Calculated properties

Calculations on Sc3AlO6 (Cm) (+1.6% uniaxial strain along [010]) with PET-OMAD-S (machine-learned potential) yield an atomic volume of 11.2 A^3/atom.
With PBEsol, we obtain for Ca3PH3 (Pm-3m, No. 221) (lattice fixed to that of Ca3PF3) a direction-averaged hole mass m_h (harmonic mean) of 1.288 mₑ.
With LAK, we obtain for CoPt3Si4 (Pm) (remark: doubtful: it includes the strain energy of another functional's geometry) a heat of formation of -0.52 eV/atom.
Calculations on NbSe2Br2 (C2/m, No. 12) (+3.6% biaxial strain parallel to (001), zero out-of-plane strain) with PBE+D3(BJ) (remark: doubtful) yield a direction-averaged hole mass m_h (harmonic mean) of 1.569 mₑ.
Calculations on Ta2NbMoC4 (C2/m, No. 12) ((100) plane strained biaxially by +1.5%) with MACE-MPA-0 (machine-learned potential) yield an energy relative to the unstrained structure of 8.878 meV atom⁻¹ and an average in-plane stress (tensile positive) of 8.333 GPa.
Calculations on titanium monosilicide (F-43m, No. 216) (under 12 GPa) with PBEsol yield an a-axis lattice constant of 5.451 Å, a calculated density of 3.115 g cm⁻³, an average distance from each atom to its closest neighbor of 2.360 Å and an average nearest-neighbor distance at the 4-coordinate Ti site of 2.360 Å. Measurements on TiSi (Pnma) at ambient pressure find a density of 4.21 g/cm³ (X-ray).
With Tersoff (force field), we obtain for silicon an arithmetic mean of the Voigt and Reuss shear moduli of 51.68 GPa, an aggregate Young's modulus Y (VRH) of 131.8 GPa, an elastic constant C11 of 142.5 GPa, an elastic constant C12 of 75.39 GPa, an elastic constant C44 of 69.02 GPa and a polycrystalline Poisson's ratio ν (Hill average) of 0.275. Measurements on Si (Fd-3m) find a shear modulus of 68.1 GPa (isotropic-solid value), a Young's modulus of 170 GPa, a C11 of 165.78 GPa (single crystal, 298 K), a C12 of 64.98 GPa, a C44 of 79.62 GPa (diamond, 298 K, p-type, 410 ohm cm, ultrasound) and a Poisson's ratio of 0.22 (298 K).
Calculations on WMoO6 (P4/n, No. 85) (+1% [100] uniaxial strain) with PBEsol yield a unit-cell parameter c of 7.930 Å, a calculated density of 5.737 g cm⁻³, an average distance from each atom to its closest neighbor of 1.817 Å, a shortest bond length from Mo to its first coordination sphere of 1.732 Å, a maximum first-shell Mo–neighbour separation r_max of 1.896 Å and an average Poisson strain of -0.049 %.
With LDA, we obtain for Mn2P2O7 (P21/c) (-0.8% biaxial strain in the (001) plane) (remark: not the ground state) an a-axis lattice constant of 4.468 Å, a b-axis lattice constant of 10.03 Å, a unit-cell parameter c of 5.351 Å, a calculated density of 3.960 g cm⁻³, an average distance from each atom to its closest neighbor of 1.626 Å and a shortest bond length from Mn to its first coordination sphere of 2.053 Å. In experiments on unstrained Mn2P2O7 (C2/m), the density is 3.707 g/cm³ (298 K).
Calculations on monoclinic aluminum niobate (+2.4% [100] uniaxial strain) with PBEsol yield an atomic volume of 11.9 A^3/atom.
Calculations on GeBi4Te7 (P-3m1, No. 164) (-1% [0001] uniaxial strain) with GFN1-xTB (tight binding) yield an atomic volume of 28.8 A^3/atom.
With MS2, we obtain for TiWRh2 (P4/mmm, No. 123) an atomic volume of 14.4 A^3/atom.
With HSE06@PBE, we obtain for SrAl4O7 (C2/c) (-3.6% uniaxial strain along [100]) a theoretical bandgap of 5.61 eV. Experiment gives SrAl4O7 (C2/c) an optical gap of 5.11 eV (powder, doped with 15% Dy3+, combustion synthesis, UV absorption).
With PBE, we obtain for PbZnSSe (P3m1, No. 156) (under 2 GPa) an average electron effective mass of 0.72 mₑ.
With LDA, we obtain for Ga4P3As (Pmm2) a direction-averaged hole mass m_h (harmonic mean) of 0.180 mₑ.
Calculations on L11 PtCo with optB88-vdW yield a density of states within about 0.2 eV of the Fermi energy of 1.122 states/eV per atom, a mean magnitude of the group velocity on the Fermi surface of 3.726 10⁵ m/s, a spin polarisation in the vicinity of the Fermi level of -67.01 % and a maximum local spin moment of 1.852 Bohr magnetons. Measurements on PtCo (CuAuI type, P4/mmm) find an ordered moment of 1.6 μB (for Co, ordered).
Calculations on BaTaO3 (Pm-3m, No. 221) ((001) plane strained biaxially by -2%) with PBEsol yield a theoretical bandgap of 0.00 eV.
Calculations on Ni4CuAl5 (P-6m2) with MACE-MPA-0 (machine-learned potential) yield an arithmetic mean of the Voigt and Reuss shear moduli of 63.16 GPa, an aggregate Young's modulus Y (VRH) of 163.0 GPa, an elastic constant C11 of 177.2 GPa, an elastic constant C12 of 85.16 GPa, an elastic constant C13 of 95.13 GPa and an elastic constant C33 of 296.3 GPa.
Calculations on SbNi2AlO6 (R3) (+2% biaxial strain in the (0001) plane, other dimensions held) with PET-OMat-S (machine-learned potential) yield an energy relative to the unstrained structure of 11.37 meV atom⁻¹ and an average in-plane stress (tensile positive) of 8.454 GPa.
With optB88-vdW, we obtain for Ge2TaAsTe5 (P3m1) a density of states within about 0.2 eV of the Fermi energy of 0.659 states/eV per atom.
Calculations on ThBi2 (P4/nmm, No. 129) with PET-OMat-S (machine-learned potential) yield an atomic volume of 32.5 A^3/atom. Experimentally, it has a volume of 31.27 Å³/atom (diffraction).
Calculations on SnSi2 (P3m1, No. 156) ((0001) plane strained biaxially by -1.2%) with GFN1-xTB (tight binding) yield an energy relative to the unstrained structure of 2.644 meV atom⁻¹ and an average in-plane stress (tensile positive) of -1.000 GPa.
Calculations on hafnium titanate (Pmn2_1, No. 31) (under 2 GPa) with PBE yield an atomic volume of 11.6 A^3/atom.
Calculations on InGaAl2P4 (R3m, No. 160) ((0001) plane strained biaxially by -3%) with PBEsol (remark: without LO-TO splitting) yield a highest phonon wavenumber at q = 0 (without LO–TO splitting) of 472 cm^-1.